Computed values

| Crystal | Space group | Case | Method | Remark | Result | experiment |
|---|---|---|---|---|---|---|
| rhombohedral ZnCdSeTe(11-20) surface | R3m | thickness t = 6.6 Å | HSE06@PBE | - | calculated E_g (direct) 2.255 eV | - |
| tetragonal In₅As₂Sb₃(100) surface | I-4m2 | thickness t = 6.9 Å | LAK | - | calculated E_g (direct) 0.776 eV | bulk InAs0.4Sb0.6 (alloy, F-43m): optical gap 0.1 eV (298 K, approximate composition of gap minimum; may be raised by Moss-Burstein shift, optical absorption) |
| B2 MgAu | Pm-3m | (110) surface, 9.2 Å film | GGA-PBEsol | - | electronic DOS in a window of about ±0.2 eV centered on the Fermi energy 0.331 states/eV per atom | - |
| W2Te3S | Cm | sheet, 2 layers | rev-vdW-DF2 | doubtful | conduction band minimum below the vacuum level 3.95 eV | - |
| trigonal NbTa₃S₈ | P-3m1 | - | optB88-vdW | - | electronic DOS in a window of about ±0.4 eV centered on the Fermi energy 0.490 states/eV per atom | - |
| orthorhombic MgCaSi(010) surface | Pnma | thickness t = 11.0 Å | PBEsol+D3(BJ) | - | VBM depth below vacuum 3.47 eV | - |
| trigonal Ga₂In₂SSe₃ | P3m1 | Cd_Ga center (next to 1 Ga and 3 Se), with 12.5% cadmium | HSE | doubtful: the moment doesn't fit the electron count, so bands are partly filled on this k-mesh | calculated maximum gap around the Fermi energy 0.952 eV; calculated HOMO-LUMO gap 0.000 eV; M_tot per cell 0.500 Bohr magnetons; maximum site-projected spin moment 0.081 Bohr magnetons | - |
| cubic NiMoSi(110) surface | F-43m | thickness t = 7.9 Å | GGA-PBE | - | surface energy per unit area 1.71 J m⁻² | - |
| ScCd3 | P63/mmc | - | GGA-PBEsol | - | electronic DOS in a window of about ±0.2 eV centered on the Fermi energy 0.625 states/eV per atom | - |
| tetragonal Zr₂CN | P4/mmm | - | GGA-PBEsol | - | unit-cell edge length a 3.262 Å; unit cell dimension c 4.605 Å | - |
| wurtzite HgS(11-20) surface | - | thickness t = 10.4 Å | rSCAN | doubtful: the cells may differ in a second way, such as a distortion that only some of them made, so their differences needn't come from the stated change | VBM depth below vacuum 5.65 eV | HgS (phase not stated): ionisation energy 5.9 eV (photoelectric threshold) |
| CoSbS | P213 | (001) surface, 11.7 Å film | PET-OMat-S (machine-learned potential) | - | surface energy per unit area 0.78 J m⁻² | - |
| 1T-HfSe₂ | - | two-dimensional (2D) nanosheet, 2L | GLLB-SC | - | calculated E_g (direct) 2.155 eV | bulk HfSe2 (1T, P-3m1): smallest direct gap 2.02 eV (reflectivity) |
| hexagonal NbB₂ | - | Vac_Nb⁰ center, Nb-rich limit, 24-atom supercell | AM05 | doubtful: it includes the strain energy of another functional's geometry | formation enthalpy 2.67 eV | - |
| Mg3Cd | Pm-3m | (111) surface, 12.7 Å film | GGA-PBEsol | - | WF 3.91 eV | - |
| Al3Sc4N7 | C2/m | - | GGA-PBE | doubtful | conduction-band effective mass 0.35 m_0 | - |